Computed values

1. Zn4Se3Te (space group P3m1): revPBE0 calculated band gap E<sub>g</sub> 2.26 eV
2. BaCoO<sub>2</sub> (space group Cmcm, orthorhombic): MACE-MPA-0 (machine-learned potential) (remark: doubtful: it relaxed to a cell whose proportions differ from the given one's by over 8%) bulk modulus B 67 GPa
3. half-Heusler ScNiBi (space group F-43m, cubic): rSCAN volume per atom 19.9 Å³/atom
4. ordered Si<sub>0.5</sub>Ge<sub>0.5</sub>Cl<sub>2</sub> (space group Pmn2<sub>1</sub>, orthorhombic), +3% biaxial strain in the (100) plane: r²SCAN+D3(BJ) (remark: without LO-TO splitting) highest optical phonon frequency at Γ 607 cm-1
5. Zn<sub>2</sub>SnS<sub>4</sub> (space group I-4, tetragonal), on the lattice of Zn2SnSe4: HSE06 lowest ω<sub>opt</sub>(Γ) (< 0 if imaginary) 92.95 cm-1
6. TiAs<sub>2</sub>O<sub>6</sub>Cl<sub>2</sub> (space group P-3, trigonal): rVV10 conduction-band effective mass 2.24 m₀
7. SnSi4Ge2C3 (space group Cm): r2SCAN electronic density of states near the Fermi level (within about 0.4 eV) 0.072 states/eV per atom, Γ-point frequency of the computational cell's topmost phonon branch 750.2 cm-1, excess enthalpy over a mechanical mixture of Imm2 SnSi<sub>4</sub>Ge<sub>5</sub> and Imm2 SnSi<sub>4</sub>C<sub>5</sub> 310.3 meV per atom
8. Al<sub>2</sub>NP (space group Pmc2<sub>1</sub>, orthorhombic), -3% uniaxial strain along [010]: r2SCAN volume per atom 14.5 Å³/atom
9. rocksalt PbTe, +0.75% uniaxial strain along [110]: N12 volume per atom 34.2 Å³/atom; vs measured: unstrained PbTe (Fm-3m): volume 33.61 Å³/atom (298 K, diffraction)
10. CsRbCdSnCl<sub>6</sub> (space group R3, rhombohedral): vdW-DF3-opt2 formation enthalpy -1.64 eV atom⁻¹
11. InGaBi<sub>2</sub>S<sub>2</sub> (space group Cm, monoclinic), +3.38% shear strain between [001] and [010]: BEEF-vdW total energy per atom referenced to zero strain 1.643 meV per atom, shear stress τ 0.486 GPa
12. NaLi3Be2S4 (space group Cm): PBEsol (remark: without LO-TO splitting) highest optical phonon frequency at Γ 599 cm-1
13. BaCa<sub>4</sub>Cd (space group P4/mmm, tetragonal), +1.5% biaxial strain in the (001) plane: PBEsol calculated band gap E<sub>g</sub> 0.00 eV
14. TaGa (space group Cmcm): HSE06 (remark: without LO-TO splitting) highest optical phonon frequency at Γ 304 cm-1
15. WMo3N4 (space group Cmm2): PET-OMat-S (machine-learned potential) Hill-averaged shear modulus G<sub>H</sub> 135.3 GPa, polycrystalline Young's modulus (Hill) 359.9 GPa, ν<sub>VRH</sub> 0.330, speed of sound (longitudinal, polycrystalline) 7.053 km/s, speed of sound (shear waves, polycrystal) 3.551 km/s, elastic Debye temperature θ<sub>D</sub> 546.5 K
16. LaIn<sub>2</sub>BiTe<sub>3</sub>S (space group Pm, monoclinic): r²SCAN+SOC volume per atom 34.7 Å³/atom